DFT results

With PBE, we obtain for Ba2N (R-3m) a density of 4.473 g/cm³, a mean distance to the nearest neighbour of 2.771 Å, a lattice constant a of 4.039 Å, a lattice constant c of 22.76 Å and a mean distance from the Ba site to its 3 nearest neighbours of 2.771 Å. Measurements on it find a = 4.029, c = 22.425 Å (293 K, diffraction).

With PBEsol, we obtain for PbHg3SeTe3 (P4/mmm) a density of 9.536 g/cm³, a mean distance to the nearest neighbour of 2.970 Å, a lattice constant a of 6.103 Å, a lattice constant c of 5.941 Å and a mean distance from the Pb site to its 6 nearest neighbours of 3.024 Å.